First-principles data

crystal, space group, case, method, theoretical energy gap [eV], measured
NbV2O6, P-3m1, on the lattice of NbZr2O6, PBE+U, 0.0, -
Mo4FeCoB4, P4/m, -2% biaxial strain in the (110) plane, PW91, 0.0, -
Al2Ga4P3As3, P1, -3% uniaxial strain along [010], DFT-PBEsol, 0.9, -
BiSbSeTe₂, -, 2D sheet, HSE03, 1.0, -
W₄Se₅Te₃, P3m1, -1% [11̄00] uniaxial strain, r2SCAN+rVV10, 0.7, -
Ag, C2/m, "+2.4% biaxial strain parallel to (001), zero out-of-plane strain", DFT-PBE, 0.0, "unstrained Ag (phase not stated): band gap 0 eV (a metal, no gap)"
HfSnCu₂O₄, Cm, lattice parameters set to Cu₂SnGeO₄ values, LDA+U, 0.0, -
Zn₂Mg₂S₃Se, P1, "ordered, space group P1, 50% unlike pairs", LAK, 3.1, -
CaSrO₂, P6̄m2, +2% axial strain along [11̄00] at fixed cross-section, WC, 3.0, -
Mo3Si5C8, P3m1, "+1.5% biaxial strain in the (0001) plane, other dimensions held", DFT-PBEsol, 0.0, -
modderite (CoAs), -, -, DFT-r2SCAN, 0.0, "band gap 0 eV (a metal, no gap)"
c-ZrO₂, -, -, DFT-PBE, 3.4, band gap 5.7 eV (cubic)
GaInS₂, P6̄m2, lattice parameters set to InGaSe₂ values, PBE+D3(BJ), 0.5, -
MgCd2STe2, Imm2, -, HSE06@PBE, 1.6, -
Au₆AsPO₈, P23, -, rSCAN, 0.0, -
WSTe, P3̄m1, "ordered, space group P3̄m1, 15% unlike pairs", SCAN, 0.0, -